formula & space group & theory & result & experiment \\
\hline
Ti4Si2CN & P-3m1 & HSE & single-crystal elastic constant C33 389.6 GPa; single-crystal elastic constant C44 163.6 GPa; Poisson's ratio ν$_H$ in the Hill approximation 0.216; longitudinal acoustic velocity (polycrystalline average) 9.017 km/s; aggregate shear-wave velocity V$_S$ 5.426 km/s; Debye temperature Θ$_D$ from the average sound velocity 772.8 K & - \\
Pt$_3$In$_2$Te$_2$ & R-3m & GGA-PBEsol & single-crystal elastic constant C33 118.5 GPa; single-crystal elastic constant C44 27.86 GPa; Poisson's ratio ν$_H$ in the Hill approximation 0.339; longitudinal acoustic velocity (polycrystalline average) 3.335 km/s; aggregate shear-wave velocity V$_S$ 1.646 km/s; Debye temperature Θ$_D$ from the average sound velocity 199.9 K & - \\
Ti$_3$VC$_2$As$_2$ & P3m1 & GGA-PBEsol & single-crystal elastic constant C33 321.2 GPa; single-crystal elastic constant C44 169.7 GPa; Poisson's ratio ν$_H$ in the Hill approximation 0.294; longitudinal acoustic velocity (polycrystalline average) 7.144 km/s; aggregate shear-wave velocity V$_S$ 3.860 km/s; Debye temperature Θ$_D$ from the average sound velocity 552.2 K & - \\
NiCo$_2$Ge$_2$ & P3m1 & HSE & single-crystal elastic constant C33 386.0 GPa; single-crystal elastic constant C44 61.19 GPa; Poisson's ratio ν$_H$ in the Hill approximation 0.321; longitudinal acoustic velocity (polycrystalline average) 5.862 km/s; aggregate shear-wave velocity V$_S$ 3.013 km/s; Debye temperature Θ$_D$ from the average sound velocity 433.7 K & - \\
TiPtSe$_4$ & P-3m1 & rVV10 & single-crystal elastic constant C33 43.46 GPa; single-crystal elastic constant C44 16.68 GPa; Poisson's ratio ν$_H$ in the Hill approximation 0.265 & - \\
YPd2Al3 & P6/mmm & GGA-PBEsol & single-crystal elastic constant C33 262.6 GPa; single-crystal elastic constant C44 72.14 GPa; direction-averaged Drude plasma frequency 5.236 eV; basal-plane Drude plasma energy ħω_p 5.089 eV; c-axis Drude plasma frequency 5.519 eV; product of resistivity and electron mean free path, averaged over directions 12.74 10⁻¹⁶ Ω m² & - \\
Bi$_2$S$_3$ & R-3c & GGA-PBEsol & single-crystal elastic constant C33 63.81 GPa; single-crystal elastic constant C44 16.95 GPa; Poisson's ratio ν$_H$ in the Hill approximation 0.405; longitudinal acoustic velocity (polycrystalline average) 3.322 km/s; aggregate shear-wave velocity V$_S$ 1.326 km/s; Debye temperature Θ$_D$ from the average sound velocity 148.8 K & Bi2S3 (Pnma): longitudinal speed of sound = 2.864 km/s, transverse speed of sound = 1.6 km/s \\
B$_7$P$_2$As$_3$Sb$_2$ & R3m & GGA-PBEsol & single-crystal elastic constant C33 328.9 GPa; single-crystal elastic constant C44 105.3 GPa; Poisson's ratio ν$_H$ in the Hill approximation 0.161; Vickers hardness H$_V$ from an empirical formula 17.66 GPa; longitudinal acoustic velocity (polycrystalline average) 7.549 km/s; aggregate shear-wave velocity V$_S$ 4.800 km/s & - \\